Computed values

Q: What does r²SCAN give for BaZrN2 (P4/nmm)?
A: The modulus of rigidity (G) is 42 GPa and the Young's modulus (Y) is 113 GPa.

Task: estimate the r²SCAN result for L10 MnIr.
Answer: crystal density 15.13 g/cc, energy relative to the most stable decomposition products -132 meV per atom, E_coh 5.63 eV/atom and DOS(EF) 0.47 per eV per atom

Task: estimate the r²SCAN result for orthorhombic KClO4.
Answer: crystal density 2.57 g/cc, energy relative to the most stable decomposition products 28 meV per atom and E_coh 2.99 eV/atom
As measured, it has a density of 2.52 g/cm³ (rhombic, 283 K).

Task: estimate the r²SCAN result for the (100) facet of Y3Cu (No. 62).
Answer: specific surface energy 1.10 J m-2

Q: What does r²SCAN give for CaBeSbH (No. 156)?
A: The volume is 17.3 Å3/atom.

Task: estimate the r²SCAN result for Fe14ZnGe (No. 65).
Answer: total magnetic moment per atom 2.28 Bohr magnetons per atom

Q: What does PBEsol+DMFT at 600 K with a fixed double counting, paramagnetic give for HfCoGa (No. 189)?
A: The calculated paramagnetic-phase band gap from dynamical mean-field theory is 0.0 eV, the m*/m_DFT from DMFT is 1.28, the DMFT Sommerfeld coefficient Cel/T per formula unit is 6.7 mJ/(mol K²), the largest single-axis instantaneous local moment from dynamical mean-field theory is 1.44 μB and the DMFT long-time local moment along one axis in the paramagnetic state, maximum over sites is 0.29 μB.

Task: estimate the r²SCAN result for Ag4HgGe2S7 (Cc).
Answer: modulus of rigidity (G) 14 GPa and Young's modulus (Y) 39 GPa

Q: What does RPBE give for La2Rh2Au (No. 65) (compare: elements)?
A: The RPBE equilibrium volume is 24.35 Å3/atom and the formation energy computed using the RPBE functional is -0.760 eV/atom.

Q: What does r2SCAN+rVV10 give for BaBeF4 (No. 62)?
A: The total magnetic moment per atom is 0.00 Bohr magnetons per atom.

Q: What does r2SCAN+rVV10 give for ilmenite-type CuVO3 (R-3)?
A: The ε(0) is 36.5.

Q: What does PBEsol+DMFT at 600 K, paramagnetic give for cubic perovskite BaNbO3 (No. 221)?
A: The m*/m_DFT from DMFT is 1.26, the DMFT Sommerfeld coefficient Cel/T per formula unit is 4.5 mJ/(mol K²), the largest single-axis instantaneous local moment from dynamical mean-field theory is 1.49 μB, the DMFT long-time local moment along one axis in the paramagnetic state, maximum over sites is 0.19 μB and the calculated paramagnetic-phase band gap from dynamical mean-field theory is 0.0 eV.

Q: What does r²SCAN give for double perovskite Ba2ZnWO6?
A: The calculated lowest direct bandgap is 3.54 eV.

Q: What does r²SCAN give for BaNiN (No. 62)?
A: The incompressibility is 62 GPa.

Q: What does AFQMC on cohesion (with the RPA's size correction) give for beta-Zn2P2O7?
A: The atomisation energy per atom calculated with AFQMC is 4.85 eV/atom and the ratio of the correlation contribution to the total cohesive energy is 38 %.

Q: What does r²SCAN give for PbLa2O2 (No. 139)?
A: The incompressibility is 54 GPa.

Task: estimate the GW (G0W0 from HSE06) result for BaW2O6(SeO3) (P21).
Answer: calculated electronic band gap 6.18 eV

Q: What does derived from VASP (r2SCAN) and from the RPA on formation and cohesion (on r2SCAN's orbitals) give for corundum-type In2O3 (No. 167)?
A: The discrepancy in energy of formation between the random-phase approximation and the exchange-correlation functional is 0.017 eV/atom.

Q: What does HSE06 give for Ca2(O2)F2 (No. 64)?
A: The calculated lowest direct bandgap is 5.72 eV.

Q: What does r²SCAN give for BiSc6Te4 (Cmcm)?
A: The formation energy from the elements is -1.06 eV/atom.

Q: What does r2SCAN+U+rVV10 give for Cu6FeO8 (No. 225) (remark: the magnetic order is undecided)?
A: The maximum local magnetic moment is 4.07 μB, the net magnetization is 0.25 T, the Fermi-level spin polarization magnitude is 67 % and the energy advantage of parallel spin alignment over the best alternative arrangement is -38 meV per magnetic atom.

Q: What does r2SCAN+U give for HfVF6 (No. 225)?
A: The modulus of rigidity (G) is 35 GPa and the Young's modulus (Y) is 93 GPa.

Task: estimate the AFQMC on the volume (with the RPA's size correction) result for ZnAl2Se2S2 (No. 74).
Answer: V_AFQMC 19.36 Å3/atom, AFQMC volume correction -0.8 % and AFQMC bulk modulus 87 GPa

Task: estimate the r²SCAN result for NaI3O8 (No. 81).
Answer: crystal density 4.61 g/cc, energy relative to the most stable decomposition products -16 meV per atom and E_coh 2.84 eV/atom

Q: What does AFQMC on cohesion (with the RPA's size correction) give for MgIn2GeN4 (No. 121)?
A: The atomisation energy per atom calculated with AFQMC is 4.162 eV/atom and the ratio of the correlation contribution to the total cohesive energy is 52 %.

Q: What does r²SCAN give for LaZn3Ga (No. 107)?
A: The formation energy from the elements is -0.50 eV/atom.

Q: What does r²SCAN give for ZrTa3C4 (No. 139)?
A: The modulus of rigidity (G) is 222 GPa and the Young's modulus (Y) is 538 GPa.

Task: estimate the HSE06 result for SrBiO2Cl (No. 63).
Answer: calculated electronic band gap 4.50 eV
Measurements on SrBiO2Cl (Cmcm) find a band gap of 3.5 eV (powder).

Q: What does PBEsol+DMFT at 600 K with a fixed double counting, paramagnetic give for Fe13Co3 (No. 123)?
A: The calculated paramagnetic-phase band gap from dynamical mean-field theory is 0.0 eV, the largest single-axis instantaneous local moment from dynamical mean-field theory is 2.48 μB and the DMFT long-time local moment along one axis in the paramagnetic state, maximum over sites is 2.06 μB.

Task: estimate the r2SCAN+rVV10 result for CuInGeSe4 (No. 82).
Answer: total magnetic moment per atom 0.00 Bohr magnetons per atom

Q: What does r²SCAN give for Hf2Co17 (R-3m)?
A: The crystal density is 9.96 g/cc, the E_coh is 4.95 eV/atom and the DOS(EF) is 0.68 per eV per atom.

Q: What does diffusion Monte Carlo on cohesion (with LDA's fixed nodes, against r2SCAN+rVV10) give for ZrOTe (P4/nmm)?
A: The diffusion Monte Carlo correction to the cohesive energy is -0.04 eV/atom.